DFT results

| crystal | space group | system | method | volume [Å³/atom] | experimental value |
|---|---|---|---|---|---|
| Ge1 S4 Sb2 | I4̄m2 | - | MACE-MPA-0 (machine-learned potential) | 23 | - |
| silver phosphide (Ag₃P₁₁) | Cm | at 1.5 GPa | revTPSS | 20 | Ag3P11 (Cm) at ambient pressure: volume = 20.31 Å³/atom (diffraction) |
| manganese germanide (Mn₅Ge₃) | I4/mcm | - | SevenNet-l3i5 (machine-learned potential) | 13 | - |
| Nb-Co-Ni-Al compound NbCoNiAl | P4̄3m | - | DFT (PBEsol) | 13 | - |
| Ru-In compound RuIn₂ | P4/mmm | - | DFT (PBEsol) | 21 | - |
| LiAgIn2Se4 | C2 | - | DFT (PBEsol) | 27 | - |
| As1 La1 O4 | I4₁/amd | -1% biaxial strain in the (001) plane | MACE-MPA-0+D3(BJ) (machine-learned potential) | 15 | - |
| Cu1 Ge1 P1 S1 | R3m | - | r2SCAN meta-GGA | 19 | - |
| vanadium sulfide (V₅S₄) | I4/m | -1.2% biaxial strain in the (100) plane | DFT (PBEsol) | 14 | unstrained V5S4 (I4/m): volume = 14.47 Å³/atom (diffraction) |
| B2 Ge2 H12 N2 | P2₁/c | at 2 GPa | rVV10 | 9 | - |
| calcium iridium zinc carbide (Ca₂IrZnC) | P4/mmm | at 15 GPa | PET-OMat-S (machine-learned potential) | 17 | - |
| Ta2W3Ti2 | R-3m | - | EAM (force field) | 17 | - |
| vanadium bismuth oxide (V₂Bi₅O₁₂) | C2/m | no spin | DFT (PBEsol) | 14 | - |
| Ta-Ru-Ni-Al compound Ta₄Ru₂NiAl₉ | P4mm | -4.5% biaxial strain in the (001) plane | DFT (PBEsol) | 15 | - |
| Cr-Rh-Ru-Al compound CrRh₄RuAl₂ | P4/mmm | - | BEEF-vdW | 14 | - |
| platinum silver selenide (Pt₅AgSe) | P4/mmm | - | SG4 | 16 | - |
| Ge2 Mo1 Nb2 Si4 | C2 | at 6 GPa | r2SCAN meta-GGA | 14 | - |
| NaSbS2 | C2/m | +3% biaxial strain in the (001) plane | r2SCAN meta-GGA | 24 | unstrained NaSbS2 (P-1): volume = 23.95 Å³/atom (diffraction) |
| magnesium cadmium zinc oxide (Mg₃Cd₂Zn₃O₈) | Cm | at 12 GPa | DFT (PBEsol) | 12 | - |
| Al1 Ga7 Se6 Te2 | P3m1 | +1% uniaxial strain along [1-100] | r2SCAN+D3(BJ) | 26 | - |
| P1 Sb1 Ti2 | P6₃/mmc | -2% uniaxial strain along [11-20] | LDA+SOC | 17 | - |
| Nb-W compound Nb₁₁W | Immm | - | DFT (PBEsol) | 17 | - |
| lead zinc molybdenum oxide (Pb₂ZnMoO₆) | I4/m | - | r2SCAN meta-GGA | 13 | - |
| Mn-Fe-Pt-Ni compound MnFe₂Pt₂Ni₅ | P4/mmm | - | DFT (PBEsol) | 12 | - |